First-principles data

r2SCAN-L gives CdZn₇O₈ [P3m1, No. 156] (remark: doubtful: it includes the strain energy of another functional's geometry) a formation energy of -1.51 eV/atom.

In the lab, SrCl2 (Fm-3m) shows a volume of 28.30 Å³/atom (diffraction). vdW-DF3-opt2 predicts that strontium dichloride [P6₃/mmc, No. 194] has a volume of 24.2 Å³/atom.

PET-OMat-S+D3(BJ) (machine-learned potential) gives In₂SeS [R3m, No. 160] a volume of 27.8 Å³/atom.

HSE predicts that CaLaGaPb [Amm2, No. 38] (remark: without LO-TO splitting) has a highest zone-center phonon of 170 cm-1.

GGA-PBEsol predicts that Fe₂Cu₃Ge [P6₃/mmc, No. 194] has a lattice constant a of 4.718 Å, a lattice constant c of 7.593 Å, a density of 8.510 g/cm³ and a mean distance to the nearest neighbour of 2.447 Å.

HSE predicts that TiNb₃W₃Al [R3, No. 146] (-0.75% uniaxial strain parallel to [112̄0]) has a density of states within about 0.2 eV of the Fermi level of 0.388 states/eV per atom, an energy relative to the unstrained cell of 0.842 meV/atom and a uniaxial stress, positive in tension of -2.166 GPa.

GGA-PBEsol gives UCu₂P₂O₁₀ [C2/m, No. 12] a calculated band gap of 0.50 eV.

HSE gives KCrTeO₆ [P312, No. 149] (at 5 gigapascals) a lattice constant a of 5.040 Å, a lattice constant c of 5.523 Å, a density of 4.302 g/cm³, a mean distance to the nearest neighbour of 1.938 Å and a mean distance from the K site to its 6 nearest neighbours of 2.639 Å.

rSCAN predicts that C49 zirconium disilicide (at 5 gigapascals) has a density of states within about 0.2 eV of the Fermi level of 0.209 states/eV per atom.

r²SCAN predicts that Ti₂MnPt₂CuIn₂ [P4̄m2, No. 115] (remark: doubtful: the run may have ended in a false, metastable or unconverged electronic or spin state) has a lowest optical phonon at the zone centre (negative if imaginary) of -382.5 cm⁻¹.

GGA-PBEsol predicts that LiCa₂RuO₆ [I4/m, No. 87] (-0.8% uniaxial strain parallel to [110]) has a density of states within about 0.2 eV of the Fermi level of 0.445 states/eV per atom, a spin polarisation near the Fermi level of 42.65 %, a largest spin moment on one atom of 0.385 μB, an energy relative to the unstrained cell of 0.251 meV/atom and a uniaxial stress, positive in tension of -0.999 GPa.

SevenNet-l3i5 (machine-learned potential) gives Sc₃IrO₆ [R3̄, No. 148] a volume of 12.1 Å³/atom.

GGA-PBEsol gives GeSnSTe [I-4m2] a formation energy of -0.18 eV/atom.

r²SCAN gives MgCd₄S₃Te₂ [R3m, No. 160] (+1.5% uniaxial strain parallel to [0001]) a volume of 29.0 Å³/atom.

rev-vdW-DF2 predicts that CaS2C2O6F6 [R-3] has a calculated band gap of 6.46 eV.

r²SCAN predicts that HgGe₂SnTe₄ [Cmmm, No. 65] has a density of 7.116 g/cm³, a mean distance to the nearest neighbour of 3.044 Å, a lattice constant a of 8.627 Å, a lattice constant b of 12.19 Å, a lattice constant c of 4.328 Å and a mean distance from the Te site to its 6 nearest neighbours of 3.052 Å.

PET-OMat-S (machine-learned potential) gives MnZn₄Sn [R3m, No. 160] (remark: doubtful) a formation energy of 0.15 eV/atom.

GGA-PBEsol gives Co₂Cu₄Al [C2/m, No. 12] (biaxial ε_∥ = -3%, (001) plane) a density of states within about 0.2 eV of the Fermi level of 0.671 states/eV per atom, a largest spin moment on one atom of 0.001 μB and a mean in-plane stress, positive in tension of -7.790 GPa.

GGA-PBEsol predicts that PbMgSSe [R3m, No. 160] (at 4 gigapascals) has a volume of 21.6 Å³/atom.

r²SCAN predicts that Hf₂MoTiO₈ [C222, No. 21] has a volume of 13.0 Å³/atom.

HSE gives K₄TlInCl₆ [C2/m, No. 12] (biaxial ε_∥ = +1.5%, (010) plane) a calculated smallest direct gap of 4.378 eV, an energy relative to the unstrained cell of 1.328 meV/atom and a mean in-plane stress, positive in tension of 0.425 GPa.

GGA-PBEsol gives Ca₂MgPt₄Al₃ [P4̄m2, No. 115] a volume of 18.6 Å³/atom.

Measurements on BaEr2CoO5 (Immm) find a volume of 13.67 Å³/atom (diffraction). PET-OMat-S (machine-learned potential) gives BaEr2CoO5 [Immm] a volume of 13.8 Å³/atom.

r2SCAN-L gives molybdenum diarsenide [Cmc2₁, No. 36] (biaxial ε_∥ = -2%, (001) plane) a density of states within about 0.2 eV of the Fermi level of 0.190 states/eV per atom, an energy relative to the unstrained cell of 12.86 meV/atom and a mean in-plane stress, positive in tension of -6.009 GPa.

GGA-PBEsol predicts that KBe₂BO₃F₂ [R32, No. 155] (relaxed from the R32 structure) has an energy relative to the R-3c structure of 0.00 meV/atom.

GGA-PBEsol predicts that MgHg4SSe4 [R3m] has a volume of 27.6 Å³/atom.

MACE-MPA-0 (machine-learned potential) predicts that CuHgInTe₃ [Cm, No. 8] has a volume of 33.2 Å³/atom.

CAM-B3LYP gives C8H7NO2 [P21] (at 1 GPa) a calculated band gap of 6.37 eV.

GGA-PBEsol predicts that Ti3CrSi4 [R-3m] has a density of states within about 0.2 eV of the Fermi level of 0.548 states/eV per atom.

r2SCAN+D3(BJ) predicts that C₄H₃IN₂ [Pnma, No. 62] (remark: doubtful: the cells may differ in a second way, such as a distortion that only some of them made, so their differences needn't come from the stated change) has a calculated smallest direct gap of 3.175 eV.

r²SCAN predicts that MnFe3PtCo [Pmm2] has a magnetic moment of 2.41 μB/atom.

GGA-PBEsol predicts that Sc₄SiSe₃ [Cmmm, No. 65] has a bulk modulus of 86 GPa.